{"compound": "Pb3Zr2TiO9", "space_group": "Cm", "method": "r²SCAN", "remark": "without LO-TO splitting", "maximum zone-center phonon frequency (no LO-TO splitting) [cm-1]": 727}
{"compound": "Cs2SnAs2", "space_group": "Ibam", "method": "r²SCAN+rVV10", "remark": "without LO-TO splitting", "maximum zone-center phonon frequency (no LO-TO splitting) [cm-1]": 232}
{"compound": "Heusler Co2MnGa", "space_group": "Fm-3m", "method": "r²SCAN", "remark": "without LO-TO splitting", "maximum zone-center phonon frequency (no LO-TO splitting) [cm-1]": 277, "observed": "Co2MnGa (Fm-3m): highest zone-centre phonon = 260 cm⁻¹ (film, room-temperature infrared reflectance and transmittance)"}
{"compound": "SrTaO3", "space_group": "Pnma", "method": "r²SCAN", "remark": "without LO-TO splitting", "maximum zone-center phonon frequency (no LO-TO splitting) [cm-1]": 765}
{"compound": "Sr8AlRh3O16", "space_group": "I-42m", "method": "r²SCAN", "remark": "has imaginary modes; without LO-TO splitting", "maximum zone-center phonon frequency (no LO-TO splitting) [cm-1]": 753}
{"compound": "AlN", "space_group": "R3m", "method": "r²SCAN", "remark": "without LO-TO splitting", "maximum zone-center phonon frequency (no LO-TO splitting) [cm-1]": 873, "observed": "AlN (F-43m): highest zone-centre phonon = 646 cm⁻¹ (film, infrared spectroscopic ellipsometry)"}
{"compound": "HfTi2Ni4Sb4", "space_group": "I-42m", "method": "r²SCAN", "remark": "without LO-TO splitting", "maximum zone-center phonon frequency (no LO-TO splitting) [cm-1]": 272}
{"compound": "Cs2NaErF6", "space_group": "Fm-3m", "method": "r²SCAN", "remark": "without LO-TO splitting", "maximum zone-center phonon frequency (no LO-TO splitting) [cm-1]": 482}
{"compound": "CaZr(AsO4)2", "space_group": "I-4m2", "method": "r²SCAN", "remark": "without LO-TO splitting", "maximum zone-center phonon frequency (no LO-TO splitting) [cm-1]": 913}
{"compound": "KCuC2", "space_group": "P42/mmc", "method": "r²SCAN", "remark": "without LO-TO splitting", "maximum zone-center phonon frequency (no LO-TO splitting) [cm-1]": 2001, "observed": "highest zone-centre phonon = 1959 cm⁻¹ (powder, Raman)"}
{"compound": "NaMnAs", "space_group": "P4/nmm", "method": "r²SCAN", "remark": "without LO-TO splitting", "maximum zone-center phonon frequency (no LO-TO splitting) [cm-1]": 248}
{"compound": "TeF4", "space_group": "P212121", "method": "r²SCAN+rVV10", "remark": "without LO-TO splitting", "maximum zone-center phonon frequency (no LO-TO splitting) [cm-1]": 672}
{"compound": "InP4N7", "space_group": "Pmn21", "method": "r²SCAN", "remark": "without LO-TO splitting", "maximum zone-center phonon frequency (no LO-TO splitting) [cm-1]": 1323}
{"compound": "ordered Sr0.5Ca0.5As", "space_group": "P-62m", "method": "r²SCAN+rVV10", "remark": "without LO-TO splitting", "maximum zone-center phonon frequency (no LO-TO splitting) [cm-1]": 242}
{"compound": "SnTeO4", "space_group": "Pnc2", "method": "r²SCAN", "remark": "has imaginary modes; without LO-TO splitting", "maximum zone-center phonon frequency (no LO-TO splitting) [cm-1]": 673}
{"compound": "open-framework Si (Si24)", "method": "r²SCAN", "remark": "without LO-TO splitting", "maximum zone-center phonon frequency (no LO-TO splitting) [cm-1]": 536, "observed": "Si (diamond cubic, Fd-3m): highest zone-centre phonon = 520 cm⁻¹ (single crystal, micro-Raman)"}
{"compound": "NaVO2", "space_group": "C2/m", "method": "r²SCAN+U", "remark": "without LO-TO splitting", "maximum zone-center phonon frequency (no LO-TO splitting) [cm-1]": 570}
{"compound": "BiFe(BO3)2", "space_group": "R-3", "method": "r²SCAN+U", "remark": "without LO-TO splitting", "maximum zone-center phonon frequency (no LO-TO splitting) [cm-1]": 1236}
{"compound": "K3AuO", "space_group": "Pm-3m", "method": "r²SCAN+rVV10", "remark": "without LO-TO splitting", "maximum zone-center phonon frequency (no LO-TO splitting) [cm-1]": 264}
{"compound": "NaSbS2", "space_group": "C2/m", "method": "r²SCAN", "remark": "has imaginary modes; without LO-TO splitting", "maximum zone-center phonon frequency (no LO-TO splitting) [cm-1]": 321}
{"compound": "NiGeS", "space_group": "Pca21", "method": "r²SCAN", "remark": "without LO-TO splitting", "maximum zone-center phonon frequency (no LO-TO splitting) [cm-1]": 380}
{"compound": "Ag6TaNbS8", "space_group": "P-4m2", "method": "r²SCAN+rVV10", "remark": "without LO-TO splitting", "maximum zone-center phonon frequency (no LO-TO splitting) [cm-1]": 397}
{"compound": "CaCu4Al8", "space_group": "I4/mmm", "method": "r²SCAN", "remark": "without LO-TO splitting", "maximum zone-center phonon frequency (no LO-TO splitting) [cm-1]": 381}
{"compound": "Mn2Ge3O8", "space_group": "C2/m", "method": "r²SCAN+U", "remark": "without LO-TO splitting", "maximum zone-center phonon frequency (no LO-TO splitting) [cm-1]": 727}